DFT results

As measured, La1 Ru3 Si2 (P63/m) at ambient pressure has a volume of 16.55 Å³/atom (diffraction). According to r2SCAN, La1 Ru3 Si2 (P6/mmm, #191) (under 12 GPa) (remark: doubtful: it relaxed to a cell whose proportions differ from the given one's by over 8%) has a volume of 16 A^3/atom.
According to MACE-MPA-0 (machine-learned potential), Ge1 O8 Si2 Sn1 (Immm, #71) has a volume of 10 A^3/atom.
At the PBEsol level, pyrochlore cadmium osmate shows a volume of 12 A^3/atom.
According to PBEsol, Mg2BVO6 (R3) has a volume of 9 A^3/atom.
At the PBEsol level, Co1 Fe1 Ni1 Pt1 (Pmmm, #47) shows a volume of 12 A^3/atom.
In the lab, RuGa (Pm-3m) shows a volume of 13.64 Å³/atom (diffraction). According to rev-vdW-DF2, CsCl-type RuGa has a volume of 14 A^3/atom.
According to MACE-MPA-0 (machine-learned potential), Al1 Ga1 In1 P3 (Imm2, #44) (+2% (001) biaxial strain) has a volume of 23 A^3/atom.
At the PBE level, Ge2 Pb1 Si1 (R3m, #160) shows a volume of 27 A^3/atom.
At the MACE-MPA-0 (machine-learned potential) level, O9 Pb3 Ti2 Zr1 (Pm, #6) shows a volume of 15 A^3/atom.
In experiments on Fe3C (Pnma), the volume is 9.67 Å³/atom (120 K, diffraction). According to MACE-MPA-0 (machine-learned potential), iron carbide (Pnma, #62) has a volume of 10 A^3/atom.
According to SevenNet-0 (machine-learned potential), Ge1 Pb2 Te3 (P3m1, #156) (remark: doubtful) has a volume of 32 A^3/atom.
According to PET-OMat-S (machine-learned potential), ordered Al$_{0.5}$Ga$_{0.5}$As (Cm, #8) (Cm-ordered, unlike-pair fraction 50%) has a volume of 24 A^3/atom.
According to PET-OMat-S (machine-learned potential), La2 Mn1 O6 Ru1 (Fm-3m, #225) has a volume of 13 A^3/atom.
According to LAK, CsPt2Se3 (R-3m) has a volume of 30 A^3/atom.
At the PBEsol level, AuMgPt4 (P-6) shows a volume of 15 A^3/atom.
According to SevenNet-l3i5 (machine-learned potential), LN-type zinc metastannate has a volume of 12 A^3/atom.
At the Stillinger-Weber (force field) level, Zn2STe (P3m1) shows a volume of 24 A^3/atom.
According to SevenNet-0 (machine-learned potential), ordered W$_{0.5}$Mo$_{0.5}$C (Pmm2, #25) (uniaxial strain ε = +1.6% along [010]) has a volume of 11 A^3/atom.
At the GFN1-xTB (tight binding) level, Al3 As2 Ga3 P4 (Pmm2, #25) shows a volume of 22 A^3/atom.
In experiments on SnSe2 (P-3m1), the volume is 25.73 Å³/atom (diffraction). According to PBE+D3(BJ), CdI2-type tin diselenide has a volume of 26 A^3/atom.
According to r2SCAN, Nb3WO8 (Cmmm) has a volume of 12 A^3/atom.
At the PBEsol level, As1 Pd3 (I-4, #82) shows a volume of 15 A^3/atom.
According to SevenNet-l3i5 (machine-learned potential), Ir1 K1 La1 O4 (I4mm, #107) (+0.75% (110) biaxial strain) has a volume of 14 A^3/atom.
In the lab, SiPt (Pnma) shows a volume of 14.95 Å³/atom (diffraction). At the PBE level, SiPt (I-4m2) shows a volume of 16 A^3/atom.
At the PBE level, Hf2CN (C2/m) (C2/m order) shows a volume of 12 A^3/atom.
As measured, unstrained CsH2PO4 (P21) has a volume of 14.64 Å³/atom (diffraction). At the PET-OMat-S (machine-learned potential) level, CsH2PO4 (P21) (-2.4% biaxial strain in the (001) plane) shows a volume of 15 A^3/atom.
According to r2SCAN, ordered Sc$_{0.5}$Al$_{0.5}$N (P3m1, #156) (+1.5% (0001) biaxial strain) has a volume of 13 A^3/atom.
At the r2SCAN level, Mg2 O3 Zn1 (P-3m1, #164) (uniaxial strain ε = -0.5% along [0001]) shows a volume of 9 A^3/atom.
Experiment gives unstrained Ge2 N2 O1 (Cmc21) a volume of 13.68 Å³/atom (diffraction). According to PET-OMat-S (machine-learned potential), Ge2 N2 O1 (Cmc2$_{1}$, #36) (uniaxial strain ε = +1.2% along [001]) has a volume of 14 A^3/atom.
At the PBE level, MnAl (Pm-3m) shows a volume of 13 A^3/atom.
At the LDA level, AlBAs2 (P-3m1) shows a volume of 15 A^3/atom.
According to PBEsol, Cu3 In5 Sb1 Sn3 (Amm2, #38) (uniaxial strain ε = -0.8% along [010]) has a volume of 23 A^3/atom.